crystal & space group & functional & formation energy per atom [eV per atom] & expt. \\
\hline
Sr$_{7}$Nb$_{2}$O$_{12}$ & P2/c & MS2 & -2.92 & - \\
Ba3Ag(PF6)8 & Amm2 & HSE06+D3 & -2.90 & - \\
K2NiF4-type CaNdAlO$_{4}$ & I4mm & r²SCAN & -3.46 & - \\
La$_{2}$BiO$_{2}$ & Cmce & r²SCAN & -2.95 & - \\
ScPd$_{2}$Zn & I4/mmm & r²SCAN & -0.81 & - \\
Cs$_{4}$RbTh$_{10}$Ga$_{24}$ & Pmm2 & r²SCAN+rVV10 & -0.59 & - \\
SrPt4P6 & C2/m & r²SCAN & -0.90 & - \\
PbFCl-type calcium hydride chloride & - & r²SCAN & -1.75 & formation enthalpy = -504.2 kJ/mol (at 298 K) \\
LiMg$_{3}$InO$_{5}$ & Cmcm & r²SCAN+rVV10 & -2.58 & - \\
Ni2RhO4 & Imma & r²SCAN & -1.05 & - \\
La$_{2}$NdCuAl$_{2}$O$_{9}$ & Imma & r²SCAN & -3.14 & - \\
MgNb$_{3}$S$_{6}$ & P6$_{3}$/mcm & r²SCAN+rVV10 & -1.44 & - \\